Simulation summary

| compound | space group | theory | remark | formation energy per atom [eV per atom] | lab value |
|---|---|---|---|---|---|
| PdBi2S6 | C2/m | r2SCAN | doubtful: it includes the strain energy of another functional's geometry | -0.24 | - |
| intermetallic Au₃Sn₂Cu₂Al₂ | P3m1, no. 156 | SevenNet-0 (machine-learned potential) | - | -0.15 | - |
| SSe₅Sr₂Zr₂ | Amm2, no. 38 | PBE | - | -1.50 | - |
| tantalum oxide TaO₂ | Pa3̄, no. 205 | LDA | - | -2.73 | - |
| intermetallic PtFe₃ | P2/m, no. 10 | PBE | - | -0.06 | - |
| fluorite-type SiO2 | Fm-3m | RPBE | doubtful: it includes the strain energy of another functional's geometry | -1.27 | SiO2 (P3121): formation enthalpy -910.9 kJ/mol (298 K, Kubaschewski thermochemical tables) |
| TaWSe2Te2 | P3m1 | MACE-MPA-0 (machine-learned potential) | doubtful: it includes the strain energy of another functional's geometry | -0.43 | - |
| BGaNSb | P3m1, no. 156 | PBEsol | - | 0.06 | - |